DFT results

An ultrathin sheet of Td-tungsten telluride (3 layers thick) was studied in r²SCAN+rVV10 (remark: doubtful), where its work function equals 4.53 eV. Experimentally, WTe2 (Pmn21) has a work function of 4.9 eV ((001) face, laser ARPES).

An ultrathin sheet of Zr₂TeSe₃ was studied in PBEsol, where its work function equals 5.05 eV.

The (100) facet of TiCd (P4/nmm) (7.2-Å-thick slab) was studied in r2SCAN, where its work function equals 3.67 eV.

The (0001) surface of 4H-Ag (P63/mmc) (4.7 Å film) was studied in PBEsol, where its work function equals 4.70 eV. Experiment gives Ag (Fm-3m) a work function of 4.52 eV.

Sb at the Se position (Sb_Se) (site 3 of 3) in a sheet of Hf₂SnS₃Se₃ (1 out of 9) was studied in PBE (remark: doubtful), where its work function equals 5.46 eV.

Within PBEsol, the (001) facet of lacunar spinel GaNb₄Se₈ (10.4-Å-thick slab) is found to have a work function of 4.79 eV.

The (100) facet of epsilon-Ag₃Sn (7.1-Å-thick slab) was studied in PBEsol, where its work function equals 4.50 eV.

Within PBEsol, the (110) facet of RuPdZnPb (P4mm) (11.4-Å-thick slab) is found to have a work function of 4.47 eV.

The (110) facet of L10 CoNi (6.9-Å-thick slab) was studied in LDA, where its work function equals 4.86 eV.

The (010) facet of HfTaSi (Ima2) (12.6-Å-thick slab) was studied in PBEsol, where its work function equals 3.52 eV.

Within LDA, the (101̄0) facet of hexagonal close-packed lanthanum (9.5-Å-thick slab) is found to have a work function of 3.27 eV. As measured, La (α, hexagonal, P63/mmc) has a work function of 3.5 eV.

Within PBE, the (100) facet of iron(II) chloride (FeCl₂) (P4₂/mnm) (5.9-Å-thick slab) (remark: not the ground state) is found to have a work function of 5.54 eV.

The (110) facet of galena (lead(II) sulfide) (10.4-Å-thick slab) was studied in PBEsol (remark: doubtful), where its work function equals 4.32 eV. Measurements on PbS (Fm-3m) find a work function of 4.8 eV.

Within PBE, the (111) facet of L12 Fe₃Pt (Pm3̄m) (4.3-Å-thick slab) is found to have a work function of 4.76 eV.

Within PBE, the (001) facet of C54 titanium disilicide (10.7-Å-thick slab) is found to have a work function of 3.68 eV. As measured, TiSi2 (Fddd) has a work function of 4 eV.

Within PBEsol, a (112̄0)-oriented film of hafnium diboride (HfB₂) (thickness of about 8 Å, with substitution of the outermost Hf by Mg) is found to have a work function of 4.50 eV.

Within PBEsol, the (010) facet of CoNiGeSi (P2₁/m) (9.7-Å-thick slab) is found to have a work function of 4.67 eV.

A sheet of Cu2STe (P4mm) (3 layers) was studied in PBE+D3 (remark: doubtful), where its work function equals 6.06 eV.

The (112̄0) facet of CrPtTe₂ (P3̄m1) (6.2-Å-thick slab) was studied in PBEsol, where its work function equals 4.59 eV.

The (110) facet of half-Heusler niobium iron antimonide (10.4-Å-thick slab) was studied in revTPSS, where its work function equals 4.08 eV.

A (110)-oriented film of tin (Sn) (thickness of about 10 Å, with substitution of the outermost Sn by In) was studied in LDA, where its work function equals 4.22 eV.

The (010) facet of TaNbP₄ (Cm) (6.5-Å-thick slab) was studied in PBEsol, where its work function equals 4.57 eV.

The (101) surface of Zr2Si (I4/mcm) (10.3 Å film) was studied in LDA, where its work function equals 3.14 eV.

Within r2SCAN, the (101) surface of RhPb2 (I4/mcm) (6.6 Å film) is found to have a work function of 4.00 eV.